Calculated properties

[PBEsol] tetragonal InYN2 (space group No. 123): density = 7.107 g/cm³, mean distance to the nearest neighbour = 2.383 Å, lattice constant a = 3.370 Å, lattice constant c = 4.768 Å, mean distance from the In site to its 6 nearest neighbours = 2.383 Å
[PBEsol] cubic PbInNb6 (space group No. 200), +1.5% (001) biaxial strain: density = 9.790 g/cm³, mean distance to the nearest neighbour = 2.685 Å, shortest distance from In to its first shell of neighbours = 2.937 Å, longest distance from In to its first shell of neighbours = 2.976 Å, strain normal to the (001) plane = -1.421 %
[PBE+D3(BJ)] InBN2 (space group R3): density = 5.137 g/cm³, mean distance to the nearest neighbour = 1.635 Å, lattice constant a = 5.127 Å, lattice constant c = 19.63 Å, mean distance from the In site to its 3 nearest neighbours = 2.074 Å
[PBE] cubic SnMgLi2 (space group No. 225): density = 3.495 g/cm³, mean distance to the nearest neighbour = 2.893 Å, lattice constant a = 6.681 Å, mean distance from the Sn site to its 8 nearest neighbours = 2.893 Å; vs expt.: a = 6.764 Å
[PBEsol] rock salt InSb: density = 7.140 g/cm³, mean distance to the nearest neighbour = 3.019 Å, lattice constant a = 6.038 Å, mean distance from the Sb site to its 6 nearest neighbours = 3.019 Å; vs expt.: InSb (zincblende, F-43m): density = 5.7751 g/cm³ (300 K)
[PBEsol] ZrSi5Ge5C (space group Cm): density = 4.235 g/cm³, mean distance to the nearest neighbour = 2.249 Å, lattice constant a = 12.11 Å, lattice constant b = 3.901 Å, lattice constant c = 11.20 Å, β of the conventional cell = 115.9 °
[PBEsol] GdAgAl3 (space group I4mm): density = 5.901 g/cm³, mean distance to the nearest neighbour = 2.632 Å, lattice constant a = 4.177 Å, lattice constant c = 11.16 Å, mean distance from the Ag site to its 5 nearest neighbours = 2.541 Å
[PBE] hexagonal BiIn2CaP (space group No. 186): density = 5.614 g/cm³, mean distance to the nearest neighbour = 2.845 Å, lattice constant a = 4.339 Å, lattice constant c = 18.49 Å, mean distance from the Bi site to its 6 nearest neighbours = 3.112 Å